First-principles data

Compound	Space group	Case	lab value	Theory	Remark	Result
Ba₃SiS₅	Pnma, orthorhombic	-	density 4.04 g/cm³ (X-ray diffraction)	r2SCAN+rVV10	-	ρ 4.12 g/cm3; ΔE vs. competing phases -18 meV per atom; cohesive energy of the solid 5.04 eV/atom
Ag₁₆Ga₇Al₈BSe₃₂	I4̄, tetragonal	-	-	HSEsol	-	total magnetic moment per atom 0.0 μB/atom
Sn₂As₂Te₅	P3̄m1, trigonal	-	-	optB86b-vdW	-	ρ 6.39 g/cm3; ΔE vs. competing phases 18 meV per atom
Ca₅Ga₂N₄	Cmce, orthorhombic	-	-	DFT (PBEsol)	-	atomic volume 17 Å^3/atom
ErSbO₄	P1̄, triclinic	-	-	DFT (r2SCAN)	-	ρ 7.98 g/cm3; ΔE vs. competing phases -89 meV per atom
C₂H₂N₆	P2₁/c, monoclinic	O_{N}	-	the study of a defect in HSE06 (on r2SCAN+rVV10's structures)	-	defect acceptor ionization energy EA − EV calculated with HSE06 3.76 eV; min(ET − EV, EC − ET) for the deepest defect level in HSE06 1.52 eV; impurity donor depth below the bottom of the conduction band with the HSE06 hybrid functional 2.94 eV
RhPdSn	Pnma, orthorhombic	-	-	DFT (r2SCAN)	-	ρ 11.17 g/cm3; ΔE vs. competing phases -6 meV per atom; cohesive energy of the solid 4.70 eV/atom; N(EF) 0.58 per eV per atom
Sc₄SbS₂(130) slab	Cmcm, orthorhombic	-	-	DFT (r2SCAN)	on (130), with the saddle 0.50 eV below the gas	dissociative adsorption barrier of gas-phase NH₃ (r2SCAN) 0.00 eV
La2NiO4	P42/ncm	-	volume 13.51 Å³/atom (diffraction)	DFT (r2SCAN)	-	atomic volume 14 Å^3/atom
MgCd₄Se₅	I4̄, tetragonal	Fᵢ	-	r2SCAN+rVV10, against HSE06's band edges	-	donor depth below Ec 1.57 eV; acceptor CTL w.r.t. VBM 0.37 eV; energy separation between the deepest defect level and the nearest band edge 0.37 eV
Ti₈CoOs₃	P4/mmm, tetragonal	-	-	DFT (r2SCAN)	-	ρ 9.26 g/cm3; ΔE vs. competing phases 52 meV per atom; cohesive energy of the solid 6.00 eV/atom; N(EF) 0.95 per eV per atom
ScNi3Ga2	P-3m1	-	-	DFT (r2SCAN)	-	atomic volume 13 Å^3/atom
Ba2HfO4	I4/mmm	-	-	PBE0	-	calculated bandgap energy 5.6 eV
SrNiAl₄	Pmma, orthorhombic	-	-	RPA on RPBE's orbitals, for r2SCAN's lowest face	-	RPA surface energy 0.98 J m⁻²
InGa₃Te₄	P6₃mc, hexagonal	-	-	r2SCAN+rVV10	-	shear modulus μ 16 GPa; E 40 GPa
Sc₂SnS	R3̄m, rhombohedral	-	-	r2SCAN+rVV10	-	heat of formation -1.4 eV/atom
La₃N₂Cl₃	Cmcm, orthorhombic	-	-	r2SCAN+rVV10	-	ρ 4.89 g/cm3; ΔE vs. competing phases -23 meV per atom; cohesive energy of the solid 5.65 eV/atom
Ga3AsTeSe2	Cm	(221) surface	-	r2SCAN+rVV10	-	E_surf 0.6 J m⁻²
Tl₂Zr₃S₆	C2/m, monoclinic	-	-	DFT (r2SCAN)	-	ρ 5.36 g/cm3; ΔE vs. competing phases 14 meV per atom; cohesive energy of the solid 5.02 eV/atom; N(EF) 0.38 per eV per atom
Al5Sb3Te3	Cm	-	-	DFT (r2SCAN)	-	atomic volume 31 Å^3/atom
Ru₄ZnP₂(100) slab	Pnma, orthorhombic	slab: large	-	the study of adsorption in HSE06+D4 (starting from r2SCAN's structures)	-	H₂O adsorption energy (HSE06+D4) -0.23 eV; NH₃ adsorption energy (HSE06+D4) -1.29 eV; E_ads(H₂O) − E_ads(NH₃) (HSE06+D4) 1.059 eV
Ga₄ZrO₈	C2/m, monoclinic	-	-	hybrid DFT (HSE06)	-	calculated bandgap energy 4.7 eV
Bi₄GeTe₇	P3̄m1, trigonal	-	-	the study of doping limits (r2SCAN+rVV10, against HSE06's band edges)	-	n-type dopability limit below the conduction-band minimum (CBM) 0.53 eV; p-type doping limit above the VBM 0.38 eV
Sc₅O₂(510) slab	C2/c, monoclinic	-	-	DFT (r2SCAN)	-	ΔE_ads of undissociated NH₃ at the r²SCAN level -0.96 eV